Task: estimate the DFT (PBEsol) result for the (110) surface of PdNi2Sn4 (C2/m) (7.8 Å film).
Answer: electronic density of states near the Fermi level (within about 0.2 eV) 0.622 states/eV per atom

Task: estimate the HSE06 hybrid DFT result for the (110) facet of SnMn₂Sr₂O₈ (No. 12) (thickness t = 10.4 Å).
Answer: magnetization M 0.46 Bohr magnetons per atom

Q: What does r2SCAN meta-GGA give for the (010) facet of Al₂AsSb (No. 166) (thickness t = 7.6 Å)?
A: The vacuum work function is 4.78 eV.

Task: estimate the r2SCAN meta-GGA result for Y₅SbBi₄ (No. 71).
Answer: volume 31.3 Å^3/atom

Q: What does DFT (PBEsol) give for a neutral Sc vacancy (site 2 of 2) in Sc3ZrPd12 (P4/mmm) (32-atom cell)?
A: The electronic density of states near the Fermi level (within about 0.4 eV) is 0.728 states/eV per atom.

Task: estimate the r2SCAN meta-GGA result for a neutral Ni vacancy (next to 2 Co, 3 Ni and 6 Si) in Co3Ni3Si4 (Pmm2) (30-atom cell).
Answer: mean outward relaxation of the nearest neighbours around the defect -0.006 Å and maximum change in position of a host atom 0.124 Å

Q: What does HSE06 hybrid DFT give for a Cl dopant on an O site in infinite-layer CuCaO₂ (site fraction 1/16)?
A: The electronic density of states near the Fermi level (within about 0.4 eV) is 0.126 states/eV per atom.

Experiment gives AgNCO (Cmcm) an optical gap of 4.0 eV (optical).
Q: What does HSE06+D3(BJ) give for AgNCO (No. 63)?
A: The computed largest energy gap near the Fermi level is 3.482 eV and the computed HOMO-LUMO energy gap ΔEHL is 3.482 eV.

Q: What does r2SCAN meta-GGA give for the (101) facet of Cs₂TeCl₄Br₂ (No. 139) (thickness t = 12.2 Å)?
A: The VBM depth below vacuum is 6.11 eV.

Q: What does PBEsol+D3(BJ) give for a Sb dopant on a Se site (site 2 of 4) in AgBSe₂ (No. 1) (site fraction 1/16) (remark: doubtful: differences from other cells or methods may come from unequal k-meshes, smearings or other settings)?
A: The maximum local spin moment is 0.243 μ_B.

Task: estimate the r2SCAN meta-GGA result for Os₂PuSi₂ (No. 139).
Answer: electronic density of states near the Fermi level (within about 0.2 eV) 0.773 states/eV per atom, spin polarization near EF 17.87 % and maximum local spin moment 5.020 μ_B

Q: What does vdW-DF give for a neutral Y interstitial in Zn₂Y₃Si₄ (No. 12) (27-atom simulation cell)?
A: The electronic density of states near the Fermi level (within about 0.4 eV) is 0.365 states/eV per atom.

Q: What does r²SCAN+rVV10 give for TiTaCo3Cu (R3m)?
A: The electronic density of states near the Fermi level (within about 0.4 eV) is 1.222 states/eV per atom.

Q: What does DFT (PBEsol) give for a Cu dopant on an Ag site (5-fold site) in Ag₆SiSO₈ (No. 141) (site fraction 1/12)?
A: The substitution energy E_sub is -0.38 eV.

Task: estimate the vdW-DF2 result for a nanosheet of VMoTe₄ (No. 8) (1-layer slab) (remark: doubtful).
Answer: electronic density of states near the Fermi level (within about 0.2 eV) 0.486 states/eV per atom

Task: estimate the DFT (PBEsol) result for a neutral Si antisite on the Pt site (site 2 of 3) in Pt₄Y₂Ge₃Si (No. 115) (relative to the pure elements, supercell of 30 atoms).
Answer: defect formation enthalpy ΔHf 0.89 eV

Task: estimate the r2SCAN meta-GGA result for a neutral Ca interstitial in CaC6 (P63/mmc) (42-atom cell, Ca-rich) (remark: doubtful: the cell, or its vacuum, may be too small for this result).
Answer: defect formation enthalpy ΔHf 0.71 eV

Task: estimate the DFT-LDA result for a S dopant on a Br site (11-fold site) in hexagonal Hg₂NBr (site fraction 1/8).
Answer: computed largest energy gap near the Fermi level 0.794 eV and computed HOMO-LUMO energy gap ΔEHL 0.000 eV

Q: What does HSE06 hybrid DFT give for CoTaGe (No. 215) (remark: doubtful: the average over energy may be far from the value at the Fermi level itself, and can even change the other way)?
A: The electronic density of states near the Fermi level (within about 0.4 eV) is 0.310 states/eV per atom.

Task: estimate the DFT (PBEsol) result for Ag substituting for Ni (site 4 of 5) in CoPd2Ni5 (R3m) (20% Ag).
Answer: electronic density of states near the Fermi level (within about 0.4 eV) 1.297 states/eV per atom, spin polarization near EF -61.49 %, total spin magnetic moment of the cell 4.741 μ_B and maximum local spin moment 1.854 μ_B

Q: What does SevenNet-l3i5+D3(BJ) (machine-learned potential) give for RbLiSnBr5Cl (P1)?
A: The volume is 33.0 Å^3/atom.

Q: What does DFT (PBEsol) give for LaZnSi (I-4m2)?
A: The lowest zone-center optical phonon frequency (negative if imaginary) is 100.9 1/cm.

Task: estimate the r2SCAN meta-GGA result for Ni substituting for Fe in L12 FePd3 (Pm-3m) (12.5% Ni).
Answer: electronic density of states near the Fermi level (within about 0.4 eV) 0.774 states/eV per atom, spin polarization near EF -45.25 %, total spin magnetic moment of the cell 31.99 μ_B and maximum local spin moment 3.567 μ_B

Task: estimate the PBEsol+D3(BJ) result for anti-Ruddlesden-Popper Sr₄Sb₂O.
Answer: hole conductivity effective mass (directional harmonic mean) 0.253 m0

Q: What does HSE06 hybrid DFT give for the (100) facet of Mo₈W₂Nb (No. 12) (thickness t = 16.8 Å)?
A: The computed band gap is 0.00 eV.

Task: estimate the HSE06 hybrid DFT result for a (100) film of CrB (about 9 Å thick).
Answer: computed band gap 0.00 eV

Q: What does SCAN give for a neutral vacant Ge site (site 3 of 6) in SnSiGe₂ (No. 25) (32-atom simulation cell)?
A: The maximum local spin moment is 0.000 μ_B.

Task: estimate the optB88-vdW result for Y6BiAs2S3 (P-1).
Answer: electronic density of states near the Fermi level (within about 0.4 eV) 0.346 states/eV per atom

Task: estimate the MACE-MPA-0 (machine-learned potential) result for Be₂CaP₂ (No. 164).
Answer: E_f -0.75 eV/atom

Task: estimate the HISS result for the (112̄0) facet of CoSnMgF₆ (No. 149) (thickness t = 5.3 Å) (remark: doubtful: it includes the strain energy of another functional's geometry).
Answer: surface energy per unit area 0.31 J/m2

Q: What does SevenNet-l3i5 (machine-learned potential) give for a neutral Al-on-Pt antisite in V6PtAl (Pm-3) (32-atom cell, from the pure elements)?
A: The defect formation enthalpy ΔHf is 1.27 eV.

Task: estimate the r2SCAN meta-GGA result for Al₆NiRh₃ (No. 156).
Answer: electronic density of states near the Fermi level (within about 0.2 eV) 0.478 states/eV per atom